First-principles data

alpha-LiBO$_2$, -0.75% [001] uniaxial strain
functional: GGA-PBEsol
electron effective mass: 0.62 mₑ

HgTi$_3$ [Pm$\bar{3}$m]
functional: PET-OMAD-S (machine-learned potential)
G$_H$: 35.18 GPa
Hill-averaged Young's modulus: 96.13 GPa
elastic stiffness constant C$_{11}$: 143.2 GPa
elastic stiffness constant C$_{12}$: 108.4 GPa
elastic stiffness constant C$_{44}$: 56.18 GPa
Poisson's ratio (Voigt–Reuss–Hill average): 0.366

WGe [P$\bar{6}$m2]
functional: GGA-PBE
ΔE$_f$: 0.22 eV/atom

GeBi$_4$Te$_7$ [P$\bar{3}$m1], -1.5% [1$\bar{1}$00] uniaxial strain
functional: GFN1-xTB (tight binding)
strain energy: 0.680 meV/atom
σ$_{uniaxial}$ (tensile > 0): -0.519 GPa

Heusler FeRu$_2$Si
functional: GGA-PBE
remark: doubtful
average volume per atom: 12.9 Å³ per atom

WHfS2Se2 [P3m1]
functional: PBE+D3(BJ)
mass density: 7.884 g/cm^3
mean NN distance: 2.521 Å
lattice parameter along the a axis: 3.386 Å
cell parameter along the c axis: 12.39 Å
average nearest-neighbor distance at the 6-coordinate Hf site: 2.577 Å

HfGeTi2O8 [P2]
functional: GGA-PBEsol
remark: without LO-TO splitting
highest optical phonon frequency at Γ: 832 cm^-1

ordered Ge$_{0.5}$Si$_{0.5}$O$_2$ [P2$_1$/c], cell parameters taken from SnSiO$_4$
functional: GGA-PBEsol
electron effective mass: 0.14 mₑ

PtIrW$_2$ [Pmm2], +3% [010] uniaxial strain
functional: r²SCAN
largest Ir–ligand distance in the first coordination shell: 2.835 Å
average transverse strain: -0.666 %

Zr$_5$Hf$_2$N$_7$ [R$\bar{3}$m], -2.25% biaxial strain parallel to (0001)
functional: GGA-PBEsol
mean density of states in a window of roughly ±0.4 eV centred on E$_F$: 0.319 states/eV per atom

L12 Pt$_3$Ti, +1.2% biaxial strain parallel to (001)
functional: MACE-MPA-0 (machine-learned potential)
lowest optical phonon frequency at Γ (imaginary shown as negative): 110.3 cm^-1

CoIr [R$\bar{3}$m], -2.4% biaxial strain parallel to (11$\bar{2}$0)
functional: SevenNet-l3i5 (machine-learned potential)
strain energy: 26.58 meV/atom
average in-plane stress (σ$_{xx}$ + σ$_{yy}$)/2 (tensile > 0): -14.07 GPa

In5P4As [R3m], -1.5% biaxial strain in the (0001) plane
functional: GGA-PBE
remark: doubtful: the gap is so narrow that the bands may be crossed or inverted
calculated direct gap E$_g$,dir: 0.130 eV

cubic TiSrO$_3$, cell parameters taken from BaTiO$_3$
functional: GGA-PBEsol
remark: without LO-TO splitting
highest optical phonon frequency at Γ: 472 cm^-1
lab value: unstrained TiSrO3 (cubic perovskite, Pm-3m): highest zone-centre phonon = 546.1 cm⁻¹ (single crystal, 300 K, FTIR reflectivity)

PbSnPCl [R3m]
functional: GGA-PBEsol
mean density of states in a window of roughly ±0.2 eV centred on E$_F$: 0.074 states/eV per atom
G$_H$: 21.15 GPa
Hill-averaged Young's modulus: 54.49 GPa
elastic stiffness constant C$_{11}$: 76.33 GPa
elastic stiffness constant C$_{12}$: 26.39 GPa
elastic stiffness constant C$_{13}$: 31.93 GPa

FePtPdNi [Pmmm]
functional: GGA-PBEsol
lattice parameter along the a axis: 3.623 Å
unit cell dimension b: 3.786 Å
cell parameter along the c axis: 3.806 Å
mass density: 13.23 g/cm^3
mean NN distance: 2.620 Å